Computed values

DFT (LDA) predicts that rock-salt NaBr (Fm-3m, #225) (uniaxial strain ε = +1% along [110]) has a volume per atom of 24.7 Å3/atom. In experiments on unstrained NaBr (Fm-3m), the volume is 26.65 Å³/atom (305 K, diffraction).

DFT (LDA) gives AgBF₄ (Cmcm, #63) a volume per atom of 12.0 Å3/atom. Experimentally, AgBF4 (Pnma) has a volume of 12.09 Å³/atom (diffraction).

DFT-PBEsol predicts that GaInCu₂Se₂Te₂ (C2, #5) ((001) biaxial strain, ε = +3%) has a volume per atom of 26.4 Å3/atom.

DFT-PBEsol predicts that MgPb2SnTe4 (C2/m) has a volume per atom of 31.0 Å3/atom.

rVV10 gives Ti3Sn2S5Se5 (P3m1) (at 6 GPa) a volume per atom of 20.3 Å3/atom.

DFT (LDA) predicts that delafossite GaCuO₂ (R-3m, #166) ((10-10) biaxial strain, ε = +1%) has a volume per atom of 10.7 Å3/atom. When unstrained GaCuO2 (R-3m) is measured, the volume is 11.32 Å³/atom (diffraction).

DFT-HSE06 predicts that Mo₂HfSi₆ (C222, #21) has a volume per atom of 14.1 Å3/atom.

Stillinger-Weber (force field) predicts that HgCd₄SeTe₄ (I-4, #82) has a volume per atom of 32.6 Å3/atom.